Simulation summary

Q: What does r2SCAN meta-GGA give for tetragonal MnCoAs [P4/nmm, no. 129]?
A: The net magnetic moment μ is 1.07 μB per atom.

Q: What does MACE-MPA-0 (machine-learned potential) give for trigonal Li2SnN2 [P-3m1, no. 164]?
A: The elastic tensor component C44 is 72.99 GPa, the ν_VRH is 0.220, the polycrystalline longitudinal elastic wave velocity vl is 6.098 km/s, the transverse sound velocity vt of the polycrystalline aggregate is 3.653 km/s and the ΘD (elastic) is 552.1 K.

Task: estimate the DFT (PBE) result for rhombohedral CrMoC2 [R-3m, no. 166] ((0001) biaxial strain, ε = -2%).
Answer: density of states within about 0.2 eV of the Fermi energy 0.560 states/eV per atom, mean magnitude of the group velocity on the Fermi surface 3.421 10⁵ m/s, degree of spin polarisation around EF 36.15 %, maximum spin magnetic moment on a single atom 1.802 Bohr magnetons, E_strain 12.02 meV atom⁻¹ and mean in-plane stress (negative in compression) -10.05 GPa

Q: What does HSE06 hybrid DFT give for a 2D sheet of TiSn2S6?
A: The ionization potential is 6.94 eV.

Task: estimate the DFT-LDA result for rhombohedral Cd5Hg3S7Se [R3m, no. 160].
Answer: average volume per atom 24.8 Å³/atom

Q: What does DFT (PBEsol) give for elpasolite (K2NaAlF6) (ε_biax = -2.25% in the (111) plane, all other strains zero)?
A: The average nearest-neighbor distance is 2.048 angstrom, the shortest bond length from F to its first coordination sphere is 1.808 angstrom and the longest F–neighbour distance in the first coordination sphere is 1.808 angstrom.

Q: What does DFT (PBE) give for NaAuO [Pnma] (at 8 GPa)?
A: The average volume per atom is 13.7 Å³/atom.

Q: What does SevenNet-l3i5+D3(BJ) (machine-learned potential) give for Janus SnSSe [P3m1, no. 156]?
A: The average volume per atom is 24.5 Å³/atom.

Task: estimate the DFT (PBEsol) result for Au4InAg [R3].
Answer: computed bandgap energy 0.00 eV

Task: estimate the AM05 result for tetragonal RuPdGe [P4/nmm, no. 129] (ε_biax = +3% in the (001) plane, all other strains zero).
Answer: density of states within about 0.2 eV of the Fermi energy 1.306 states/eV per atom, degree of spin polarisation around EF -5.62 % and maximum spin magnetic moment on a single atom 0.358 Bohr magnetons

Task: estimate the DFT (PBE) result for Mn2FeGe [Ama2] (-3% uniaxial strain along [001]).
Answer: longest Mn–neighbour distance in the first coordination sphere 2.670 angstrom and mean lateral strain ε_lat 0.836 %

Task: estimate the DFT (PBE) result for rhombohedral Zr2MnCoSe2 [R3m, no. 160].
Answer: unit-cell parameter a 4.160 angstrom, cell length c 20.20 angstrom, volumetric mass density 7.474 g/cm³, average nearest-neighbor distance 2.512 angstrom, shortest bond length from Zr to its first coordination sphere 2.479 angstrom and longest Zr–neighbour distance in the first coordination sphere 2.910 angstrom

Task: estimate the r2SCAN meta-GGA result for rhombohedral HfWC2 [R-3m, no. 166] ((11-20) biaxial strain, ε = +2.4%).
Answer: lattice strain perpendicular to the (11-20) planes -1.317 %

Task: estimate the MACE-MPA-0 (machine-learned potential) result for tetragonal HfZr2NbO8 [P-4m2, no. 115] (remark: without LO-TO splitting).
Answer: ω_max(Γ) 646 cm⁻¹

Task: estimate the DFT (PBE) result for Ta2NbMoCo8 [P3m1] (+1.6% biaxial strain in the (0001) plane).
Answer: average volume per atom 12.8 Å³/atom

Q: What does DFT (PBEsol) give for T′-phase La2CuO4?
A: The average volume per atom is 14.0 Å³/atom.
When La2CuO4 (Cmce) is measured, the volume is 13.63 Å³/atom (diffraction).